DFT results

Formula & Symmetry & System & observed & Method & Remark & Result \\
\hline
cobalt metavanadate & C2/m, No. 12 & - & a = 9.229, b = 3.503, c = 6.597 Å (4 K, neutron powder diffraction, on the paper's own axes) & PBEsol & doubtful: this method may have relaxed the cell to another structure than the given one & lattice constant a 9.789 Å; lattice constant b 3.262 Å; lattice constant c 6.982 Å \\
ordered GeS₀.₅Se₀.₅ & P2₁/m, No. 11 & isolated sheet, 2-layer & - & GLLB-SC & - & hole mass (harmonic mean over directions) 0.354 m_e \\
LaPd₂AsP & I4mm, No. 107 & - & - & vdW-DF-cx & - & volume 18.3 Å³/atom \\
Sr₃ZrNb₂O₉ & P3̄m1, No. 164 & - & - & SevenNet-l3i5 (machine-learned potential) & - & shear modulus (Hill average) 64.62 GPa; Young's modulus (Hill average) 171.5 GPa; highest zone-centre vibration of the computed cell 728.8 cm⁻¹; Poisson's ratio (Hill average) 0.327; longitudinal speed of sound in a polycrystal 6.821 km/s; transverse speed of sound in a polycrystal 3.460 km/s \\
Sn4Ge2SeTe5 & P3m1 & neutral Ge-on-Te antisite (site 1 of 5), 36-atom cell, from the pure elements & - & PBEsol & doubtful: it includes the strain energy of another functional's geometry & defect formation energy 1.68 eV \\
ordered Ga₀.₅Al₀.₅Sb & R3m, No. 160 & (112̄0) slab, 4.3 Å thin film & - & PBEsol & - & ionization energy 5.01 eV \\
IrCuAl₄ & I422, No. 97 & (100) slab, 9.0 Å thin film & - & PBEsol & - & surface energy 1.72 J/m2 \\
beta-Ge3N4 & P63/m & (0001) surface, 6.2 Å film & - & PBE+D3(BJ) & doubtful: it includes the strain energy of another functional's geometry & surface energy 2.12 J/m2 \\
ordered In₀.₅Al₀.₅GaO₃ & R3, No. 146 & - & - & PBE & - & bulk modulus 187 GPa \\
In₅GaSb₃As₃ & Cm, No. 8 & - & - & r²SCANh & doubtful: it includes the strain energy of another functional's geometry & energy of mixing from In5GaAs6 and In5GaSb6 in the Cm structure 17.92 meV/atom \\
MnAsS3 & - & sheet & - & r2SCAN & not the ground state; doubtful: the result may owe much to the strain of another method's geometry & net moment 0.55 μB/atom \\
rutile hafnia & - & (100) slab, 7.3 Å thin film & HfO2 (phase not stated): electron affinity = 2.5 eV & HSE06@PBE & - & electron affinity 3.14 eV \\